Simulation summary

| Crystal | Space group | Case | Theory | Remark | Result | observed |
|---|---|---|---|---|---|---|
| B2 RhZn | - | - | r²SCAN | - | total magnetic moment per atom 0.00 Bohr magnetons per atom | - |
| (11-20) Ge₃Se₂Te surface | No. 156 | - | HSE06, as a correction to r2SCAN+rVV10 | a learned potential puts a cut that couldn't be used 0.07 J/m² lower | HSE06 ionization potential of the most stable surface 4.73 eV; depth of the HSE06 conduction band minimum below the vacuum level 4.07 eV | - |
| Pd₂RuTa | No. 139 | - | r²SCAN | - | maximum on-site magnetic moment 0.68 μ_B; magnetisation μ0M 0.16 T; magnitude of the spin polarisation P at the Fermi energy 20 %; E(lowest non-FM order) − E(FM) 19 meV per magnetic atom | - |
| Ti3AuO | Pm-3m | - | GGA-PBEsol | - | average volume per atom 13.6 Å³ per atom | - |
| (203) Ag₄GaZn surface | No. 62 | - | RPBE | - | electron work function 4.21 eV | - |
| AsGa₂Se | No. 123 | - | r2SCAN+rVV10 | - | compression modulus 81 GPa | - |
| GeLi₂OS₂ | No. 36 | - | r²SCAN | - | formation enthalpy -1.36 eV atom⁻¹ | - |
| Br₄MgRb₂ | No. 139 | - | EOM-CCSD | - | average transition energy of the F-center absorption band at the EOM-CCSD level 2.63 eV; lowest F-center absorption energy (EOM-CCSD) 2.258 eV; F-center band splitting (EOM-CCSD) 0.56 eV | - |
| Sr5PbNb36O96 | C2 | - | r²SCAN | - | D_calc 5.13 g/cc; energy relative to competing phases 16 meV per atom; atomisation energy per atom 6.68 eV atom⁻¹ | - |
| (106) As₃GeInZn surface | No. 122 | - | r²SCAN | - | specific surface energy 0.66 J m-2 | - |
| MgNiO₃ | No. 194 | - | r2SCAN+U | - | calculated minimum direct band gap 1.89 eV | - |
| Y6BiS3 | P21/m | - | r²SCAN | - | compression modulus 71 GPa | - |
| K₂MgTe₂ | No. 72 | - | r²SCAN | - | compression modulus 18 GPa | - |
| LaN₂OTa | No. 69 | - | HSE | - | calculated minimum direct band gap 1.67 eV; bandgap calculated with spin–orbit coupling (SOC) 1.60 eV | LaN2OTa (alloy, Imma): band gap 2.0 eV (optical measurement); LaN2OTa (phase not stated): optical gap 2.0 eV (powder, diffuse reflectance onset) |
| BeCuGaTe₃ | No. 8 | - | r²SCAN | - | shear elastic modulus 32 GPa; E-modulus 80 GPa | - |
| Ag₄CdGe₂S₇ | No. 9 | - | r2SCAN+rVV10 | - | total magnetic moment per atom 0.00 Bohr magnetons per atom | - |
| FeIr₇ | No. 225 | - | r²SCAN | - | total magnetic moment per atom 0.00 Bohr magnetons per atom | - |
| Mn₂Si₂U | No. 139 | - | r²SCAN | - | total magnetic moment per atom 0.00 Bohr magnetons per atom | - |
| delafossite CuCoO2 | R-3m | - | r²SCAN | - | average volume per atom 9.8 Å³ per atom | volume 10.05 Å³/atom (diffraction) |
| Cu₉Ni₄Sc₁₁ | No. 65 | - | r2SCAN+rVV10 | - | total magnetic moment per atom 0.00 Bohr magnetons per atom | - |
| rhombohedral LaAlO3 | R-3c | interstitial Pd | the study of a defect (r2SCAN, against HSE06's band edges) | - | defect formation energy for a midgap Fermi level, minimized over the allowed atomic chemical potentials 6.79 eV; midgap interstitial formation energy E_form relative to the elemental phase 6.79 eV | - |
| (001) Be₂N₂Sr surface | No. 140 | - | r²SCAN | - | specific surface energy 1.12 J m-2 | - |
| Br₂NbSe₂ | No. 2 | - | r2SCAN+rVV10 | - | D_calc 5.21 g/cc; energy relative to competing phases -16 meV per atom; atomisation energy per atom 3.91 eV atom⁻¹ | - |
| Zr5Ge3C | P63/mcm | - | r²SCAN | - | average volume per atom 17.8 Å³ per atom | - |
| (111) Be₂CuGaTe₄ surface | No. 121 | - | r2SCAN+rVV10 | may be polar | specific surface energy 0.68 J m-2 | - |
| fluorite-type Ga₂Pt | - | - | r2SCAN+rVV10 | - | average volume per atom 17.2 Å³ per atom | volume 17.21 Å³/atom (diffraction) |
| Hf5Tl2C3 | R-3m | - | r²SCAN | - | total magnetic moment per atom 0.00 Bohr magnetons per atom | - |
| (10-12) Sc₅Si₃ surface | No. 193 | - | r2SCAN+rVV10 | - | specific surface energy 1.59 J m-2 | - |
| Ag₂AsCuS₄ | No. 82 | - | HSE | - | calculated minimum direct band gap 1.35 eV; bandgap calculated with spin–orbit coupling (SOC) 1.34 eV | - |
| MgP₂Pb | No. 122 | - | DD-RSH-CAM with spin-orbit coupling | - | calculated band gap Eg 1.15 eV | - |
| Ge₃Y₄ | No. 220 | compare: mixture | GGA-PBEsol | - | GGA-PBEsol atomic volume 23.85 Å³ per atom; E_form at the PBEsol level -0.942 eV atom⁻¹ | - |
| Cu2ZnSnSe4 | I-42m | (112) surface | r2SCAN+rVV10 | - | specific surface energy 0.57 J m-2 | - |